Calculated properties

Compound; Space group; Case; Method; G [GPa]; Young's modulus (Y) [GPa]; lab value
Fe2B2O5; P-1, triclinic; -; r2SCAN+U; 42; 115; -
CoFe3; P4/mmm, tetragonal; -; r2SCAN; 101; 258; -
SrS2; I4/mcm; -; r2SCAN; 31; 78; -
Ti3Tc2Sn; P-3m1; -; r2SCAN; 85; 220; -
Co3Zn5; Cmmm; -; r2SCAN; 56; 147; -
Ga3ZnLa2; Fmmm, orthorhombic; -; r2SCAN; 47.8; 117; -
CaB4; P4/mbm, tetragonal; -; r2SCAN; 122; 287; -
Fe12SrO19; P6_3/mmc, hexagonal; -; r2SCAN+U; 75; 198; Young's modulus = 180 GPa (ceramic, 296 K)
C14H12O3N4; P2_1, monoclinic; -; r2SCAN+D4; 8; 21; -
astrakhanite (Na2Mg(SO4)2·4H2O); -; -; r2SCAN+rVV10; 24; 60; -
Lu6Ge4O17; P2/c; -; r2SCAN; 51; 134; -
spinel Cr2MgS4; -; -; r2SCAN+rVV10; 35; 93; -
MgAl2GeN4; Pmn21; -; r2SCAN; 111; 278; -
Na2Ca3Al2F14; I213; -; r2SCAN; 29; 76; -
SnLi2S3; C2/c, monoclinic; -; r2SCAN; 33; 80; -
IrNiSi; Pnma, orthorhombic; -; PBEsol; 80; 218; -
Ti4ZrN; C2/c, monoclinic; -; r2SCAN; 67; 173; -
V5Li3O8; R-3m, rhombohedral; -; r2SCAN; 88; 222; -
MnAl2O4 spinel; Fd-3m; -; r2SCAN+U; 84; 222; shear modulus = 88.7 GPa (single crystal, Brillouin scattering)
GaNb4C2; P6_3/mmc, hexagonal; -; r2SCAN; 116; 293; -
GaCoFe; P-3m1, trigonal; -; r2SCAN; 48; 131; -
Pt3Na4O8; R-3m, rhombohedral; -; r2SCAN; 34; 91; -
CaCo12B6; R-3m; no spin; r2SCAN; 123; 313; -
LaCF; C2/m, monoclinic; -; r2SCAN+rVV10; 43; 113; -
Cu2SiS3; P2_1/c, monoclinic; -; r2SCAN; 26; 68; -
Gd12Co6Pb; Im-3; -; r2SCAN; 27; 68; -
ZnCu2SiSe2S2; C2, monoclinic; -; r2SCAN; 35; 91; -
GaNi4Ce; Cmmm, orthorhombic; -; r2SCAN; 61; 163; -
Sc5Te4; I4/m, tetragonal; treated as non-magnetic; r2SCAN; 19.9; 52.3; -
Ti3Ni3Li4Sb2O16; C2/m, monoclinic; -; r2SCAN+U; 65; 165; -
InPd2Ba; Pnma, orthorhombic; -; LDA; 20; 55; -
Ni6Mg2B; Fm-3m, cubic; -; r2SCAN; 65; 172; -